Task: estimate the DFT (PBEsol) result for YAgSTe [P2_1, monoclinic].
Answer: mean electron mass 0.40 m_e

Q: What does DFT-LDA give for Pb_In (6-fold site) in indium monoselenide [Pmmn, orthorhombic] (sublattice concentration 1/12) (remark: doubtful: it includes the strain energy of another functional's geometry)?
A: The substitution energy is 0.1 eV.

Q: What does HSE06 hybrid DFT give for Mg3Zr2TaZn3Sn3 [P-1, triclinic]?
A: The theoretical band gap is 0.0 eV.

Task: estimate the HSE06 hybrid DFT result for Sb_Nb in NbPt2 [Immm, orthorhombic] (sublattice concentration 1/9).
Answer: density of states within about 0.4 eV of the Fermi level 0.440 states/eV per atom

Task: estimate the SevenNet-l3i5 (machine-learned potential) result for LaCoC2 [Amm2, orthorhombic].
Answer: volume 14 Å³/atom

Q: What does r2SCAN meta-GGA give for Na2Sb2SeS3 [Pm, monoclinic]?
A: The onset of strong absorption (10 per μm) is 2.232 eV, the reflectance at 589 nm is 35.12 %, the refractive index at 589 nm is 3.862, the extinction coefficient at 589 nm is 0.415, the refractive index at 193 nm is 0.908 and the extinction coefficient at 193 nm is 1.932.

Task: estimate the r2SCAN meta-GGA result for Ca2Mg2Cu [R-3m, rhombohedral].
Answer: energy of formation 0.0 eV/atom

Q: What does HSE06 hybrid DFT give for neutral Sn_Cu (site 1 of 3) in AuCuSn2 [P1, triclinic] (24 atoms per supercell, pure elements as reference) (remark: doubtful: it includes the strain energy of another functional's geometry)?
A: The defect formation energy is 0.9 eV.

Q: What does CAM-B3LYP give for neutral Se_i in BiSb5Se3Te6 [P3m1, trigonal] (supercell size: 45 atoms)?
A: The theoretical widest gap near the Fermi level is 2.869 eV and the theoretical gap between filled and empty levels is 2.869 eV.

Task: estimate the DFT (PBEsol) result for neutral V_Te (site 3 of 3) in Pb6SnSe4Te3 [Cm, monoclinic] (42 atoms per supercell, pure elements as reference).
Answer: defect formation energy 2.1 eV

Task: estimate the MEAM (force field) result for V2Pd3 [Cmcm, orthorhombic] (remark: without LO-TO splitting).
Answer: top optical phonon 247 cm-1

Q: What does DFT (PBEsol) give for Ga2SiS [I-42d, tetragonal]?
A: The bulk modulus is 67 GPa.

Q: What does BEEF-vdW give for SrFe2OSe2 [Pmmn] (remark: not the ground state; doubtful: the moment doesn't fit the electron count, so bands are partly filled on this k-mesh)?
A: The largest spin moment on one atom is 3.384 μB.
Experiment gives it an ordered moment of 3.5 μB (for Fe, 10 K, neutron powder diffraction).

Task: estimate the optB88-vdW result for Y2Ir3Ga [R-3m].
Answer: density of states within about 0.4 eV of the Fermi level 0.621 states/eV per atom

Task: estimate the HSE06 hybrid DFT result for a (110) slab of PdNiIn2 [Fm-3m, cubic] (6.8 Å thick film).
Answer: work function 4.5 eV

Task: estimate the r2SCAN meta-GGA result for Mg2SeS [Fmm2, orthorhombic].
Answer: volume 30 Å³/atom

Task: estimate the PET-MAD-S 1.6 (machine-learned potential) result for CsK3Li2Sb2 [Pm].
Answer: energy of formation -0.6 eV/atom

Task: estimate the DFT (PBEsol) result for a (110) slab of Ti3AlO [Cmcm, orthorhombic] (11.6 Å thick film).
Answer: surface energy 2.3 J/m2

Task: estimate the r2SCAN meta-GGA result for a neutral O vacancy (4-fold site) in SrAuO2 [C2/m] (24-atom cell, from the pure elements).
Answer: defect formation energy 2.0 eV

Q: What does DFT (PBEsol) give for a (110) slab of RuNi2Cu [P4/mmm, tetragonal] (5.4 Å thick film)?
A: The density of states within about 0.2 eV of the Fermi level is 1.334 states/eV per atom.

Task: estimate the DFT (PBEsol) result for a (11-20) slab of Bi2Sb2Te3 [R-3m, rhombohedral] (4.4 Å thick film).
Answer: surface energy 0.3 J/m2

Q: What does r2SCAN meta-GGA give for Cd_Al in a sheet of MgAl2Se4 (sublattice concentration 1/8)?
A: The lattice constant a is 3.897 Å, the height between the outermost atoms is 9.765 Å, the mean distance from the doped site to its 4 nearest neighbours is 2.597 Å and the change in area per atom is 0.438 %.

Task: estimate the r2SCAN-L result for Mg3Y3Au2Ga [P-62m, hexagonal] (remark: doubtful: it includes the strain energy of another functional's geometry).
Answer: energy of formation -0.6 eV/atom

Q: What does r2SCAN+SOC give for neutral He_i in CsPd2F5 [C2/m, monoclinic] (supercell size: 32 atoms) (remark: doubtful: the cells may differ in a second way, such as a distortion that only some of them made, so their differences needn't come from the stated change)?
A: The density of states within about 0.4 eV of the Fermi level is 0.263 states/eV per atom.

Task: estimate the MS-PBEl result for Zr2Nb3TaGe4 [Pm] (remark: doubtful: it includes the strain energy of another functional's geometry).
Answer: energy of formation -0.6 eV/atom

Q: What does DFT-LDA give for Te_Br in C2NH8Br [P2_1/m, monoclinic] (sublattice concentration 1/4)?
A: The net spin moment of the cell is 1 μB and the largest spin moment on one atom is 0.702 μB.

Q: What does MS1 give for Cs2Na4CuAgO4 [Cmmm, orthorhombic]?
A: The theoretical band gap is 2.2 eV.

Task: estimate the HSE06 hybrid DFT result for Pd6SnTe2 [I4mm, tetragonal].
Answer: theoretical band gap 0.0 eV

Task: estimate the HSE06 hybrid DFT result for Fr2ScInCl6 [Fm-3m, cubic].
Answer: theoretical widest gap near the Fermi level 3.722 eV and theoretical gap between filled and empty levels 3.722 eV

Task: estimate the rev-vdW-DF2 result for Ga2Te4S [C2/m].
Answer: volume 29 Å³/atom

Task: estimate the HSEsol result for KRbU2O6 [Fm-3m, cubic].
Answer: theoretical gap between filled and empty levels 3.283 eV and largest spin moment on one atom 0.871 μB

Q: What does r2SCAN+rVV10 give for neutral V_S (site 1 of 8) in Ti2SnPtS8 [P3m1, trigonal] (supercell size: 36 atoms)?
A: The mean outward shift of the defect site's first shell of neighbours is 0.343 Å and the largest shift of a host atom is 0.361 Å.